Calculations on La₂Ti₂O₅Se₂ in I4/mmm with HSE06 yield a mean atomic volume of 16.9 Å³/atom.
With PBE, we obtain for CsMg₂F₅ in I4₁md a mean atomic volume of 17.9 Å³/atom.
Calculations on antifluorite potassium telluride with PBE yield a mean atomic volume of 46.5 Å³/atom. Experimentally, it has a volume of 45.15 Å³/atom (diffraction).
With r2SCAN, we obtain for InAlTe₃ in Cm a mean atomic volume of 39.8 Å³/atom.
With r2SCAN, we obtain for Ba₂Zn₂GaGe in P6̄m2 a mean atomic volume of 28.2 Å³/atom.
Calculations on Pt(IO₃)₂ in P1̄ with r2SCAN+D4 yield a mean atomic volume of 15.3 Å³/atom.
Calculations on MnPSe3 in R-3 with r2SCAN+rVV10 yield a mean atomic volume of 23.4 Å³/atom.
With r2SCAN, we obtain for cadmium selenite in P2₁3 a mean atomic volume of 14.0 Å³/atom. In experiments on CdSeO3 (Pnma), the volume is 13.43 Å³/atom (298 K, diffraction).
Calculations on OH₂I₂Cl in C2/m (NSP calculation) with r2SCAN+D4 yield a mean atomic volume of 25.8 Å³/atom.
With r2SCAN, we obtain for CoOsTaO₆ in P4₂nm a mean atomic volume of 11.0 Å³/atom.
Calculations on Zr₂Ni₂InSb in I4̄2d with PBE yield a mean atomic volume of 19.4 Å³/atom.
Calculations on CoFeAlO4 in Imma with PBE yield a mean atomic volume of 10.2 Å³/atom.
Calculations on La₄CuMn₃O₁₂ in P1̄ with PBE+U yield a mean atomic volume of 12.3 Å³/atom.
Calculations on Co2MnS4 in Fd-3m with PBE yield a mean atomic volume of 15.7 Å³/atom.
With r2SCAN+rVV10, we obtain for Ag₃SbS₄ in I4̄2m a mean atomic volume of 23.8 Å³/atom.
With r2SCAN, we obtain for Cs₂CoVF₆ in Pmma a mean atomic volume of 18.1 Å³/atom.